Computed values

According to DFT (r2SCAN), the (2 1 0) facet of cubic cobalt zirconium germanide (Co₂ZrGe) (space group Fm3̄m) has a work function of 3.86 eV. According to DFT (r2SCAN), RbNbTeO6 (space group Ima2) has a computed least direct gap of 3.36 eV. According to r²SCAN+rVV10, monoclinic Se₇S₂ (space group C2) has a shear modulus of 10 GPa and a Young's modulus of 27 GPa. According to a search for surface states (r²SCAN), orthorhombic ZnAl₂As₂Te (space group Cmc2₁) has a computed part of the gap that surface states fill of 0.11 eV, a computed reach of filled surface states into the gap of 0.00 eV and a computed reach of empty surface states into the gap of 0.11 eV. At the a learned potential, on slabs that it relaxed and DFT didn't level, Cu3NbO4 (space group I23) shows a mean surface energy of the equilibrium shape, from slabs that a learned potential relaxed and DFT didn't of 0.47 J/m², a share of the equilibrium shape on its main form of face, from slabs that a learned potential relaxed and DFT didn't of 100 %, a flatness of the equilibrium shape, from slabs that a learned potential relaxed and DFT didn't of 1, an elongation of the equilibrium shape, from slabs that a learned potential relaxed and DFT didn't of 1 and a sphericity of the equilibrium shape, from slabs that a learned potential relaxed and DFT didn't of 0.81. At the DFT (r2SCAN) level, tetragonal HfMnBi intermetallic (space group P4/nmm) (no spin) shows a computed band gap of 0.00 eV. According to hybrid DFT (HSE06), double perovskite Ca₂AlTaO₆ has a computed band gap of 5.88 eV. According to DFT (r2SCAN), cubic titanium rhenium silicide (Ti₃Re₄Si) (space group Im3̄m) has a net moment of 0.00 μB per atom. According to DFT (r2SCAN), tetragonal hafnium ruthenium palladium arsenide (Hf₂RuPdAs₂) (space group I4̄2d) has a computed band gap of 0.50 eV. According to DFT (r2SCAN), hexagonal Li₂ThPt₃ intermetallic (space group P6/mmm) has an energy of formation of -0.85 eV per atom. At the DD-r²SCANH with spin-orbit coupling level, tetragonal lead oxide (PbO) (space group P4/nmm) shows a computed band gap of 2.71 eV. In the lab, it shows a band gap of 1.9 eV (tetragonal, indirect). According to DFT (r2SCAN), the (0 1 0) facet of orthorhombic manganese iron silicide (MnFe₂Si₃) (space group Cmmm) has a surface energy of 1.65 J/m². According to DFT (r2SCAN), KCa3Ni3Ru6P9 (space group Fmmm) has an energy of formation of -0.88 eV per atom. According to hybrid DFT (HSE06), orthorhombic terbium zinc sulfide (Tb₂ZnS₄) (space group Pnma) (remark: 4f levels left out) has a computed band gap of 3.30 eV. According to DFT-LDA, Y2Sc3Si4 (space group Pnma) has a shear modulus of 63 GPa and a Young's modulus of 157 GPa. According to DFT (r2SCAN), monoclinic MgScHf₃TiTa₂N₁₀ (space group Cm) has a net moment of 0.00 μB per atom. According to DFT (r2SCAN), Ag2HgGeSe2S2 (space group C2) has an energy of formation of -0.27 eV per atom. At the DFT (r2SCAN) level, tetragonal niobium iron silicide (Nb₈FeSi₃) (space group P422) shows a net moment of 0.00 μB per atom. At the r²SCAN (on a learned potential's structures, which DFT didn't relax again where its forces were small, with any size correction from that potential's own relaxations) level, cubic cerium thorium oxide (CeThO₄) (space group Fd3̄m) (ion: Cu, by: interstitial, directions: 1) (remark: here with no correction for the supercell's size) shows a migration barrier for interstitial Cu along the easiest path of 2.52 eV. According to hybrid DFT (HSE06), hexagonal BaMgSiO₄ (space group P6₃) has a computed band gap of 5.90 eV. According to DFT (r2SCAN), a (3 1 1̄)-oriented monoclinic Ge₂Ta₂O₉ surface (space group C2/c) has a surface energy of 0.98 J/m². At the DFT (r2SCAN) level, NiB (space group Pnma) shows an energy of formation of -0.24 eV per atom. Experimentally, NiB (Cmcm) has a formation enthalpy of -46 kJ/mol (quoted from thermochemical reference data). According to DFT (r2SCAN), CuMnS2 (space group Pnma) has a net moment of 0.00 μB per atom. At the the study of doping limits (r²SCAN, against HSE06's band edges) level, orthorhombic strontium zinc oxide (Sr₂ZnO₃) (space group Immm) shows a p-type doping limit above the valence-band top of 0.38 eV and a n-type doping limit below the conduction-band bottom of 0.02 eV.